We ran r2SCAN+SOC on tetragonal LaRhP [I4<sub>1</sub>md] and found that its heat of formation is -1.40 eV per atom. We ran hybrid DFT (HSE06) on triclinic ZnCdSn<sub>2</sub>P<sub>3</sub>As [P1] (+1% biaxial strain in the (001) plane) (remark: without LO-TO splitting) and found that its highest optical phonon frequency at Γ is 346 1/cm. We ran PET-MAD-S 1.6 (machine-learned potential) on BaSrPt2Ge6 [Amm2] and found that its volume per atom is 21.2 A^3/atom. Measurements on Mg2Ni (P6222) find a formation enthalpy of -36.3 kJ/mol (calorimetry). We ran hybrid DFT (HSE06) on Mg2Ni [I4/mcm] (remark: doubtful: it includes the strain energy of another functional's geometry) and found that its heat of formation is -0.17 eV per atom. When trigonal Al<sub>3</sub>PAs<sub>2</sub> [P3m1] (at 3 GPa) is calculated with DFT (PBEsol), the theoretical smallest valence-to-conduction band gap at the same k-point is 2.281 eV. When BaSrLuAsO6 [F-43m] is calculated with MACE-MPA-0 (machine-learned potential), the bulk modulus B<sub>0</sub> is 142 GPa. When rhombohedral MgSc<sub>2</sub>HfO<sub>6</sub> [R-3] is calculated with hybrid DFT (HSE06), the theoretical energy gap is 6.47 eV. When SiGe [R3] (at 7.5 GPa) is calculated with DFT (r2SCAN), the relative volume variation is -7.675 %. When trigonal silicon carbide [P3m1] (+3% biaxial strain in the (11-20) plane) is calculated with DFT (PBEsol), the lowest optical-branch frequency at the BZ center (negative for an imaginary mode) is 159.3 1/cm. When monoclinic MgCdZnS<sub>3</sub> [Cm] is calculated with hybrid DFT (HSE06), the theoretical smallest valence-to-conduction band gap at the same k-point is 3.110 eV and the harmonic mean of the directional hole effective masses is 0.555 m0. When tetragonal WMoN [P4/nmm] (on the lattice of VMoN) is calculated with DFT (PBEsol) (remark: without LO-TO splitting), the highest optical phonon frequency at Γ is 607 1/cm. When YVO4 (I41/amd) is measured, the volume is 13.28 Å³/atom (diffraction). We ran DFT-LDA on scheelite-type YVO4 [I41/a] and found that its volume per atom is 11.2 A^3/atom.